First-principles data

Formula & Space group & System & Theory & Remark & Result & lab value \\
\hline
Ag3AuSe2 & I4_132, #214 & (1 1 0) facet, a different cut & r2SCAN meta-GGA & may be polar & surface energy σ 0.5 J/m² & - \\
Mg5In & Cmcm, #63 & - & optB86b-vdW & - & theoretical density 2.86 g/cc; E_compound − E_competing phases 23 meV atom⁻¹; N(EF) 0.44 per eV per atom & - \\
Lu2BeO4 & Pnma, #62 & - & DD-RSH-CAM with spin-orbit coupling & - & computed energy band gap 7.3 eV & - \\
Y2Si3O3N4 & P-42_1m, #113 & - & TASK & - & computed direct–fundamental bandgap difference (TASK) 0.63 eV & - \\
La4Si2O7S3 & I4_1/amd, #141 & - & r2SCAN meta-GGA & - & theoretical density 5.10 g/cc; E_compound − E_competing phases -34 meV atom⁻¹; cohesive energy per atom 6.58 eV atom⁻¹ & density 5.18 g/cm³ (tetragonal, single crystal, calculated from X-ray cell) \\
InMo3S3 & P63/m & - & r2SCAN meta-GGA & - & magnetic moment 0.0 μB/atom & - \\
Cs3BiTe3 & Pnma, #62 & spin-restricted & r2SCAN+rVV10 & - & computed energy band gap 1.5 eV & - \\
NaRhGeO4 & P4_122, #91 & - & Boltzmann equation in r2SCAN & - & wave-like tunneling fraction of the lattice thermal conductivity at room temperature from the Boltzmann transport equation with r2SCAN 2.98 %; ratio of the largest to the smallest principal lattice thermal conductivity at room temperature calculated with r2SCAN 1.1; lowest directional κL at room temperature (r2SCAN) 17.24 W/(m·K); mean relative phonon linewidth at room temperature (r2SCAN) 1.0 %; average κL at room temperature (BTE, r2SCAN) 17.62 W/(m·K) & - \\
Y4NiRh3BiTe3 & R3m, #160 & temperature: 600, bands: hse06, carriers: holes, doping: 19 & AMSET without the carriers' screening of phonons (r2SCAN's bands fitted to HSE06's, with spin-orbit coupling) & - & hole mobility at 600 K (AMSET) 266 cm²/Vs; AMSET hole mobility along the second-best axis at 600 K 310 cm²/Vs; Fröhlich scattering fraction for holes in the impurity-free crystal at 600 K 96 %; hole POP scattering rate at 600 K (undoped crystal) 25.0 per ps; hole mobility at p = 10¹⁹ cm⁻³ and 600 K (AMSET) 186 cm²/Vs; AMSET-predicted p-type electrical conductivity at a carrier density of 10¹⁹ cm⁻³ and T = 600 K 298 S/cm & - \\
AsTeBr & R3m, #160 & - & HSE06+D3 & - & computed energy band gap 1.5 eV & - \\
Li2NiSi & P4_2/mmc, #131 & (1 1 2) facet, spin-restricted & r2SCAN meta-GGA & - & work function φ 3.2 eV & - \\
MoTeSe & Pm & - & HSE06, on the structure from r2SCAN+rVV10, of the electrons alone, at long wavelengths & - & HSE06 birefringence 1.428; refractive index n (HSE06) 3.682 & - \\
HfO2 & Pbcn, #60 & - & HSE06 hybrid DFT & - & ΔEf -3.6 eV atom⁻¹ & HfO2 (phase not stated): formation enthalpy -1113 kJ/mol (298 K) \\
BaAcGaTiO6 & F-43m, #216 & - & r2SCANh & - & magnetic moment 0.0 μB/atom & - \\
Tl4HgZn5Te8 & C2, #5 & - & r2SCAN meta-GGA & - & B0 31 GPa & - \\
KBaYWO6 & F-43m, #216 & (1 0 0) facet & r2SCAN meta-GGA & - & surface energy σ 1.1 J/m² & - \\
B3 AlAs & - & (3 1 1) facet & r2SCAN meta-GGA & may be polar & surface energy σ 1.1 J/m² & - \\
TeO2 & P42/mnm & - & r2SCAN meta-GGA & - & ΔEf -0.7 eV atom⁻¹ & TeO2 (P41212): formation enthalpy -322.7 kJ/mol \\
Sc5Te4Se & I4/mmm, #139 & spin-orbit: if heavy & Eliashberg theory (on r2SCAN's linear response, with PBEsol's spin-orbit correction) & - & superconducting critical temperature Tc (isotropic Migdal–Eliashberg, r2SCAN, with any spin–orbit coupling correction) 2.2 K; r2SCAN superconducting critical temperature from the anisotropic Eliashberg equations with any spin–orbit coupling (SOC) correction applied 3.3 K; EPC constant λ 0.64; logarithmic average phonon frequency ω_log in r2SCAN, including any spin-orbit correction 10.7 meV; γ (r2SCAN, with SOC correction if any) 26.05 mJ/(mol K²); clean-limit London penetration depth (r2SCAN, with any spin-orbit correction) 75 nm & - \\
MgZnAsI & R-3m, #166 & temperature: 300 & r2SCAN+rVV10 & - & maximum directional lattice thermal conductivity at room temperature from the Boltzmann transport equation with r2SCAN 2.66 W/(m·K); isotopically pure average lattice thermal conductivity at room temperature (r2SCAN, BTE) 2.01 W/(m·K); four-phonon contribution to the total scattering rate of heat-carrying phonons at room temperature (BTE, r2SCAN) 9.9 %; r2SCAN BTE mean free path Λ50 at 50% thermal conductivity accumulation at room temperature 14.3 nm; κ_lat along the a axis at room temperature from the phonon Boltzmann equation in r2SCAN 2.66 W/(m·K); r2SCAN lattice thermal conductivity κL in the b direction at room temperature from the phonon Boltzmann equation 2.66 W/(m·K) & - \\
Y2NiS & Cmcm & (010) surface, no spin & r2SCAN meta-GGA & - & surface energy σ 0.7 J/m² & - \\
Mo3N2 & P6_3/mmc, #194 & - & Meep, on r2SCAN & - & extinction ratio of the wire grid at 365 nm 52.8 dB; WGP transmittance at 365 nm 59 % & - \\
SrLaAlO4 & I4mm, #107 & (1 1 0) facet & r2SCAN meta-GGA & - & surface energy σ 1.3 J/m² & - \\
Pb4MgSeS4 & C2/m, #12 & - & r2SCAN+rVV10 & - & ΔEf -0.8 eV atom⁻¹ & - \\